Calculated properties

Within vdW-DF, C11H20N2Se3 in No. 1 (remark: doubtful) is found to have an effective mass of electrons of 3.79 m_e. Measurements on Cr2TeO6 (P42/mnm) find an ordered moment of 2.45 μB (for Cr, at 4.2 K, by neutron diffraction). Cr2TeO6 in P42/mnm (spins alternating (100) planes) was studied in r²SCAN, where its maximum local spin moment equals 2.802 μB and its energy relative to the FM-initialized state equals -22.29 meV per Cr atom. In the lab, unstrained C4H10N2O4 (P212121) shows an optical gap of 5.1 eV (single crystal, UV-vis absorbance and diffuse reflectance edge). C4H10N2O4 in P212121 (-1% biaxial strain in the (001) plane) was studied in DFT-LDA, where its calculated band-gap energy equals 4.75 eV. Within GGA-PBEsol, americium phosphide in No. 166 (remark: not the ground state; doubtful) is found to have an average DOS within approximately ±0.4 eV of the Fermi level of 2.011 states/eV per atom. Within r²SCAN, PdAg3La2 in No. 25 (at the lattice parameters of La2Ag3Ni) is found to have a mean distance to the closest neighbouring atom of 2.823 Å and a ⟨d_NN⟩ (Pd site, 9-fold coordination) of 3.037 Å. VKCs2Br6 in No. 225 was studied in GGA-PBEsol, where its magnetic moment per atom equals 0.20 Bohr magnetons per atom. Within PET-MAD-S 1.6 (machine-learned potential), Zn2CaSi2 in No. 139 is found to have a V/N of 17.8 Å3/atom. Fe6O in P-31m was studied in DFT-LDA (remark: doubtful: it includes the strain energy of another functional's geometry), where its ΔE_f equals -0.10 eV/atom. SnAg2MgSe4 in No. 121 (ε_biax = -1.5% in the (110) plane) was studied in HSE, where its V/N equals 27.1 Å3/atom. carbon dioxide in No. 136 was studied in DSH, where its extinction coefficient at 589 nm equals 0.000 and its extinction coefficient at 193 nm equals 0.000. CaSiP2O8 in C2/c was studied in MACE-MPA-0+D3(BJ) (machine-learned potential), where its isotropic shear modulus μ (Hill approximation) equals 66.45 GPa, its Young's modulus E in the Hill approximation equals 160.1 GPa, its isotropic Poisson ratio (VRH) equals 0.205, its longitudinal wave velocity of the polycrystalline aggregate equals 7.459 km s⁻¹, its aggregate shear-wave velocity V_S equals 4.544 km s⁻¹ and its elastic Debye temperature θ_D equals 670.0 K. Within BEEF-vdW, CuUSb2 in No. 129 is found to have a V/N of 23.2 Å3/atom. AgZrHfMg in No. 99 was studied in r²SCAN, where its V/N equals 20.9 Å3/atom. Mn6Hg2S7Se in No. 156 was studied in MACE-MPA-0 (machine-learned potential) (remark: not the ground state), where its second-order elastic constant C44 equals 11.17 GPa, its isotropic Poisson ratio (VRH) equals 0.367, its longitudinal wave velocity of the polycrystalline aggregate equals 3.606 km s⁻¹, its aggregate shear-wave velocity V_S equals 1.653 km s⁻¹ and its elastic Debye temperature θ_D equals 191.3 K. Experimentally, unstrained TiFe2Al (phase not stated) has a saturation moment per atom of 0.0275 μB (4.2 K). Within GGA-PBEsol, TiFe2Al in P4/mmm (-1.5% biaxial strain in the (100) plane) is found to have a magnetic moment per atom of 0.13 Bohr magnetons per atom. Ni7Ge in No. 187 (ε_biax = +2.4% in the (0001) plane) was studied in GGA-PBEsol, where its calculated band-gap energy equals 0.00 eV. CoCr in No. 62 was studied in PBEsol+DMFT, where its long-time d-shell moment in the paramagnet (maximum over sites) equals 0.410 μB, its largest instantaneous d-shell magnetic moment equals 2.074 μB and its mass enhancement m*/m equals 1.437. Within r²SCAN, K2Na4I5Cl in No. 12 ([010]–[001] shear strain: +3.6%) is found to have an effective mass of electrons of 0.33 m_e. Within rev-vdW-DF2, pyrite-type MgSe2 is found to have a bulk elastic modulus of 53 GPa. Pd6CoTa in No. 187 was studied in r²SCAN, where its crystallographic density D_x equals 12.38 g/cm^3, its mean distance to the closest neighbouring atom equals 2.727 Å, its a-axis length equals 5.525 Å, its c equals 4.458 Å and its ⟨d_NN⟩ (Co site, 12-fold coordination) equals 2.744 Å. hcp Ta in P63/mmc was studied in HSE (remark: doubtful: it includes the strain energy of another functional's geometry), where its relative energy vs. the Cccm polymorph equals 240.0 meV/atom. NiAuF6 in No. 147 was studied in PET-OMat-S (machine-learned potential), where its V/N equals 14.2 Å3/atom. Within r2SCAN+D3(BJ), C3BrN in No. 11 is found to have a V/N of 18.4 Å3/atom. Mn4P2O9 in No. 62 was studied in PBEsol+U, where its magnetic moment per atom equals 1.33 Bohr magnetons per atom.